Simulation summary

C3 Si2 Sn1 in No. 119, +2.4% biaxial strain in the (001) plane / SCAN / computed band gap: 1.62 eV
VReIr6 in P-6m2 / PET-OMat-S (machine-learned potential) / enthalpy of formation: -0.36 eV atom⁻¹
C2 Si1 W1 in No. 186 / MACE-MPA-0 (machine-learned potential) / V/N: 11.5 Å^3/atom
MoSe2 (molybdenum(IV) selenide), freestanding sheet / DFT-PBE / CBM depth below vacuum: 3.88 eV
Co2 Ge1 Ru2 Si3 in No. 6 / DFT-PBEsol / crystal density: 7.821 g cm⁻³ / mean nearest-neighbour (NN) spacing: 2.345 Å / unit cell dimension a: 5.624 Å / b-axis length: 2.941 Å / c: 6.122 Å / angle β between the conventional lattice vectors a and c: 90.08 degrees
Co1 Fe6 Pt5 in No. 123, on the lattice of Fe6CoNi5 / DFT-PBEsol (remark: doubtful) / D(E) averaged from about 0.4 eV below to about 0.4 eV above E_F: 1.061 states/eV per atom
Cr1 Mo3 N4 in No. 164, -0.8% uniaxial strain along [1-100] / DFT-PBE / D(E) averaged from about 0.2 eV below to about 0.2 eV above E_F: 0.572 states/eV per atom
Ge3 Si5 Sn4 in No. 8 / revPBE / V/N: 29.3 Å^3/atom
SiO2 (silicon(IV) oxide) in No. 82, +1.5% biaxial strain in the (110) plane, other dimensions held / DFT-PBE / mean nearest-neighbour (NN) spacing: 1.624 Å / shortest O nearest-neighbour distance: 1.621 Å / maximum distance from O to its first-shell neighbors: 1.629 Å
Ga5AlN6 in R3 / PET-OMat-S (machine-learned potential) / lowest zone-center optical phonon frequency (negative if imaginary): 149.3 cm-1
Fe1 Ni2 O8 P2 in No. 14 / PBE+U / net spin moment: 0.00 μB per atom
Ce2SbBi in R-3m / PET-OMat-S (machine-learned potential) / bulk modulus B_0: 56 GPa
C1 Li1 in No. 71, +3% biaxial strain in the (010) plane / DFT-PBEsol / maximum distance from C to its first-shell neighbors: 1.259 Å / ε_zz (z normal to the (010) plane): -0.402 %
ZnO (zinc monoxide) in No. 216 / DFT (LDA) / polycrystalline Poisson's ratio ν (Hill average): 0.386 / longitudinal sound speed in the polycrystalline material: 6.035 km/s / transverse acoustic velocity v_T in polycrystalline form: 2.602 km/s / θ_D from elastic constants: 389.5 K [observed: ZnO (P63mc): transverse speed of sound = 2.84 km/s (Voigt-Reuss-Hill average of measured elastic constants), Debye temperature = 414 K (calorimetric, T→0 limit from published cryogenic heat capacities); ZnO (wurtzite, P63mc): Poisson's ratio = 0.356 (single crystal, average computed from measured stiffnesses); ZnO (zincite, P63mc): longitudinal speed of sound = 6.4 km/s]
Hf1 Mo3 N4 in No. 164, -3% biaxial strain in the (0001) plane / PET-OMAD-S (machine-learned potential) / V/N: 9.8 Å^3/atom
tetragonal β-bismuth sesquioxide / DFT-PBEsol / enthalpy of formation: -1.20 eV atom⁻¹ [observed: Bi2O3 (P21/c): formation enthalpy = -573.9 kJ/mol]